[r²SCAN] PbTiGeO5 [No. 1]: computed band gap = 2.67 eV
[HSE06] rubidium niobium vanadium oxide (Rb3Nb2V3O14) [No. 157]: computed band gap = 3.70 eV
[HSE06] thallium strontium chloride (Tl3SrCl5) [No. 8]: computed band gap = 3.88 eV
[HSE06] BiC2O3 [C2/m]: computed band gap = 3.40 eV
[DD-r2SCANH with spin-orbit coupling] barium lead sulfide (BaPb2S3) [No. 164]: computed band gap = 1.57 eV
[r2SCAN+rVV10] tetragonal silver indium selenide: computed band gap = 0.37 eV [lab value: band gap 1.24 eV (chalcopyrite, direct)]
[HSE06] cesium thallium aluminum fluoride (Cs2TlAlF6) [No. 225]: computed band gap = 6.78 eV
[optB86b-vdW] LaRu2GeP [No. 107]: computed band gap = 0.00 eV
[HSE06] intermetallic Cs2CdPb4 [No. 44]: computed band gap = 1.02 eV
[r2SCAN+rVV10] lithium platinum silicide (Li4Pt3Si) [No. 155]: computed band gap = 0.00 eV
[HSE06] Cs6OSe2 [Fm-3m]: computed band gap = 2.84 eV
[HSE06] yttrium gallium sulfide (YGaS2) [No. 166]: computed band gap = 1.59 eV
[HSE06] cadmium aluminum chloride (CdAlCl4) [No. 12]: computed band gap = 3.91 eV
[HSE06] RbBrClF [No. 99]: computed band gap = 3.34 eV
[HSE06+D3] rubidium silver telluride (RbAgTe) [No. 129]: computed band gap = 1.73 eV
[HSE06] GeMoO4 [I41/a]: computed band gap = 2.58 eV
[HSE06] ScTeBr [No. 11]: computed band gap = 1.51 eV
[HSE06] Pb2MgWO6 [R3]: computed band gap = 3.36 eV
[HSE06] potassium silver bromide (KAgBr2) [No. 166]: computed band gap = 3.64 eV
[r²SCAN] NaCa4(BO3)3 [No. 6]: computed band gap = 4.80 eV
[HSE06] lithium titanium tungsten oxide (Li2TiWO6) [No. 7]: computed band gap = 4.21 eV
[HSE06] rubidium sodium palladium oxide (RbNaPdO2) [No. 11]: computed band gap = 3.22 eV
[HSE06] potassium copper phosphide (KCuP3) [No. 69]: computed band gap = 0.38 eV
[HSE06] chalcopyrite magnesium silicon arsenide [No. 122]: computed band gap = 1.80 eV [lab value: band gap 1.83 eV]